formula  symmetry  method  result  experimental value
Rh2IrAl  I4/mmm  r²SCAN  volume 13.8 A^3/atom  -
SrAu10Ga2  Fmmm  r²SCAN  DOS at the Fermi level 0.26 per eV per atom  -
La3SnSi  Cmmm  r²SCAN  intraband plasma frequency 1.57 eV; rms band velocity at the Fermi level 2.05 ×10⁵ m/s; product of resistivity and mean free path 47.0 ×10⁻¹⁶ Ω m²; plasma frequency along the direction where it is lowest 1.54 eV; maximum plasma frequency 1.62 eV; resistivity scaling figure of merit ρλ for the best axis 44.6 ×10⁻¹⁶ Ω m²  -
Mn4Zn5Ga2  P2/m  r²SCAN  Vzz at the Ga nucleus 3.64 ×10²¹ V/m²; Ga quadrupolar asymmetry parameter ηQ 0.82; modulus of the gallium nuclear quadrupole coupling e²Qq/h 15.0 MHz; highest ν_NQR(Ga) 8.32 MHz  -
Y2Rh4Ge3Sb  P-4m2  r²SCAN  mean atoms-in-molecules (AIM) basin volume for Y 15.7 Å3; mean atoms-in-molecules (AIM) basin volume for Rh 20.4 Å3; mean atoms-in-molecules (AIM) basin volume for Ge 16.6 Å3; mean atoms-in-molecules (AIM) basin volume for Sb 20.1 Å3  -
Cs2KAcCl6  P21/c  r²SCAN+rVV10  E_hull 46 meV atom⁻¹; cohesive energy (E_coh) 3.97 eV per atom; D_calc 3.34 g/cm^3; DFT+SOC formation energy -2.553 eV per atom  -
Cs2RbK3H6  C2/m  r²SCAN+rVV10  energy separation ΔE to the next valence band 0.07 eV  -
MnGaSn  I4/mmm  r²SCAN  computed band gap 0.00 eV  -
MnCoB2  Pmc21  r²SCAN  mean atoms-in-molecules (AIM) basin volume for Mn 8.5 Å3; mean atoms-in-molecules (AIM) basin volume for Co 9.2 Å3; mean atoms-in-molecules (AIM) basin volume for B 7.2 Å3  -
Rb2Y2US6  C2/m  r²SCAN+rVV10  hole effective mass along b 39 m_e  -
La3Pd2Pt2Ge4  Immm  r²SCAN  mean net atomic charge of La from Bader analysis 1.64 e; mean net atomic charge of Pd from Bader analysis -0.61 e; mean net atomic charge of Pt from Bader analysis -1.33 e; mean net atomic charge of Ge from Bader analysis -0.26 e  -
SrZnNpO5  C2/c  r²SCAN+U  occupation n_3d per Zn atom 9.9; zinc 3d band centre (filled states only, valence band top at zero) -4.55 eV; occupation n_6d per Np atom 1.7; neptunium 6d band centre (filled states only, valence band top at zero) -3.32 eV; occupation n_5f per Np atom 3.5; neptunium 5f band centre (filled states only, valence band top at zero) -1.43 eV  -
Ti2Ir2Sn  P4/mbm  r²SCAN  mean atoms-in-molecules (AIM) basin volume for Ti 9.4 Å3; mean atoms-in-molecules (AIM) basin volume for Ir 21.8 Å3; mean atoms-in-molecules (AIM) basin volume for Sn 20.6 Å3  -
AcNpTiO6  P312  r²SCAN  300 K effective density of valence-band states NV 3.1e+20 cm⁻³; spacing between the uppermost valence band and the next one of like spin 0.48 eV; energy distance to the opposite-spin VBM 1.89 eV  -
CaAg2SiF8  P2/m  r²SCAN + spin-orbit coupling  magnitude of the valence-band spin splitting 0.00 meV; linear-in-k valence-band spin-splitting parameter 0.00 eV Å; CB spin splitting 0.00 meV; conduction-band spin-splitting coefficient α 0.00 eV Å  -
15R-SiC  R3m  r²SCAN + spin-orbit coupling  r²SCAN bandgap including SOC 2.32 eV  band gap = 3.02 eV (15R, 0 K, indirect)
TmAgGe  P-62m  r²SCAN  ΔEf -0.70 eV per atom  -
Sn3Ge2Te6  R-3m  r²SCAN+rVV10  volume 30.0 A^3/atom  -
ScAg7  Fm-3m  r²SCAN  reflectance dip wavelength 600 nm; R at the reflectance dip 64 %  -
Ba3Sr2Mg  Cmmm  r²SCAN  D_calc 3.09 g/cm^3  -
MnNi2Pt  I-4m2  r²SCAN  Fermi-level DOS projected onto Mn 3d orbitals (per eV per Mn atom) 0.52; Fermi-level DOS projected onto Ni 3d orbitals (per eV per Ni atom) 1.36; Fermi-level DOS projected onto Pt 5d orbitals (per eV per Pt atom) 0.73  -
Sr3Ag4Al4  I-43m  r²SCAN  Vzz at the Al nucleus -0.40 ×10²¹ V/m²; Al quadrupolar asymmetry parameter ηQ 0.00; modulus of the aluminum nuclear quadrupole coupling e²Qq/h 1.40 MHz; highest ν_NQR(Al) 0.421 MHz  -
VMnFeGa  F-43m  r²SCAN  vanadium site moment -1.59 μ_B; manganese site moment 3.43 μ_B; iron site moment 2.78 μ_B  VMnFeGa (alloy, disordered L2_1-type Heusler, Fe/Mn mixed 50:50, Fm-3m): ordered moment = 0.81 μB (for Mn, 3 K, powder neutron diffraction)
Rh2Sb  Fm-3m  r²SCAN  DOS at the Fermi level (SOC included) 0.40 per eV per atom  -
Cu5O4(PO4)2  P-1  r²SCAN  occupation n_3d per Cu atom 9.0; copper 3d band centre (filled states only, valence band top at zero) -2.99 eV; occupation n_3p per P atom 1.0; phosphorus 3p band centre (filled states only, valence band top at zero) -5.76 eV; occupation n_2p per O atom 5.0; oxygen 2p band centre (filled states only, valence band top at zero) -3.51 eV  -
C16H12O2  P21  r²SCAN+rVV10  n-type DOS effective mass 16 m_e; 300 K effective density of conduction-band states NC 1.6e+21 cm⁻³; splitting between the lowest and second-lowest conduction bands 0.00 eV; mh* 23 m_e; mdh* 12 m_e; 300 K effective density of valence-band states NV 1e+21 cm⁻³  -
MgZrIr2  Fm-3m  r²SCAN  occupation n_4d per Zr atom 3.1; zirconium 4d band centre (filled states only, Fermi level at zero) -3.55 eV; occupation n_5d per Ir atom 8.2; iridium 5d band centre (filled states only, Fermi level at zero) -3.23 eV  -
Rb2KVF6  P-1  r²SCAN+U shifted to the HSE06 gap  lowest photon energy with direct absorption coefficient α_dir ≥ 1 μm⁻¹ 7.59 eV; computed energy difference ΔE (absorption onset minus band gap) 3.91 eV; lowest photon energy with direct absorption coefficient α_dir ≥ 10 μm⁻¹ 7.68 eV; direct absorption coefficient at 589 nm 0.00 per μm; theoretical maximum power conversion efficiency of a 0.5 μm thick solar cell from direct absorption 0.1 %  -
W2Ru5Ir  I4/mmm  r²SCAN  ε′(633 nm) -4.5; optical dielectric constant (imaginary part, 633 nm) 41  -
CrMnFe  P3m1  r²SCAN  lightness in the CIE L*a*b* color space 80; CIE a* 0.00; CIELAB b* (+ yellow, − blue) 1; metric chroma C*ab 1  -
KBiP2S7  P21/c  r²SCAN+rVV10  elastic stiffness constant C11 40.3 GPa; elastic stiffness constant C12 16.4 GPa; elastic stiffness constant C13 17.5 GPa; elastic stiffness constant C22 36.7 GPa; elastic stiffness constant C23 14.2 GPa; elastic stiffness constant C33 55.8 GPa  -
HfZrZn2In  Amm2  r²SCAN  mean net atomic charge of Hf from Bader analysis 1.15 e; mean net atomic charge of Zr from Bader analysis 1.16 e; mean net atomic charge of Zn from Bader analysis -0.76 e; mean net atomic charge of In from Bader analysis -0.79 e  -